Crystal & Space group & System & Theory & Calculated Eg [eV] & lab value \\
\hline
BN & Fmm2 & (010) biaxial strain, ε = -2% & non-SCC DFTB+LJ (tight binding) & 3.77 & unstrained BN (h-BN, P63/mmc): band gap 6.1 eV \\
BaAg2SnS4 & I222 & - & evGW@r²SCAN & 1.82 & band gap 1.77 eV (powder, UV-Vis-NIR diffuse reflectance) \\